Computed values

## BaMgIn3 [#119], +1% biaxial strain in the (001) plane, other dimensions held
r2SCAN meta-GGA results
remark: without LO-TO splitting
highest optical phonon frequency at Γ: 186 cm⁻¹

## rutile germanium dioxide, -2% uniaxial strain along [001]
r2SCAN meta-GGA results
ΔE vs. the undeformed cell: 5.794 meV atom⁻¹
axial stress under uniaxial loading (tensile positive): -9.774 GPa

## BaRh2Sb2 [#139]
r2SCAN meta-GGA results
DOS within ~0.2 eV of E_F: 0.817 states/eV per atom

## Sr2TaNO3 [#63], -3.6% biaxial strain in the (010) plane, other dimensions held
MACE-MPA-0 (machine-learned potential) results
ΔE vs. the undeformed cell: 39.09 meV atom⁻¹
mean in-plane stress (negative in compression): -12.63 GPa

## ordered MgSe0.5Te0.5 [#156], at 3 GPa
PET-OMAD-S (machine-learned potential) results
lowest optical-branch frequency at the BZ center (negative for an imaginary mode): 34.95 cm⁻¹
isotropic average of the lattice thermal conductivity tensor at room temperature: 3.540 W/m-K
basal-plane (⊥ c) lattice thermal conductivity at room temperature: 3.598 W/m-K
c-axis lattice thermal conductivity at room temperature: 3.425 W/m-K
isotopically pure lattice thermal conductivity κ_pure at room temperature, averaged over x, y and z: 3.606 W/m-K

## CdS [C2]
HSEsol results
computed E_gap: 1.47 eV
expt.: CdS (phase not stated): band gap 2.42 eV (direct, bulk)

## BeCd2ZnTe4 [#160], +2% biaxial strain in the (0001) plane
MS0 results
ΔE vs. the undeformed cell: 6.224 meV atom⁻¹
mean in-plane stress (negative in compression): 1.647 GPa

## VRu2Hg [#225], at 10 GPa
HSE06 hybrid DFT results
V/N: 14.2 A^3/atom

## InScAlN3 [#12]
r2SCAN meta-GGA results
electron effective mass m*: 0.61 m_0

## FeSi-type manganese monosilicide
DFT-LDA results
remark: doubtful
V/N: 10.9 A^3/atom
expt.: volume 11.82 Å³/atom (diffraction)

## SrTlAlTeSe3 [#39]
HISS results
computed E_g^dir: 1.303 eV

## Ra2YBiO6 [#12]
DFT (PBEsol) results
unit-cell edge length a: 10.58 angstrom
lattice parameter b: 6.107 angstrom
lattice constant c: 6.111 angstrom
mass density: 8.717 g/cc
mean nearest-neighbour (NN) spacing: 2.288 angstrom
conventional unit cell angle β: 125.3 degrees

## Hf2TaN3 [#71]
r2SCAN+SOC results
remark: doubtful: it includes the strain energy of another functional's geometry
ΔH_f: -1.58 eV/atom

## Rb2LiRhBr6 [#164], +1% uniaxial strain along [11-20]
DFT (PBEsol) results
V/N: 29.5 A^3/atom

## BaIr2O6 [#162]
HSE06 hybrid DFT results
ΔH_f: -1.19 eV/atom

## TiMo3Se2Te6 [#156], -2% uniaxial strain along [1-100]
DFT-LDA results
DOS within ~0.4 eV of E_F: 0.336 states/eV per atom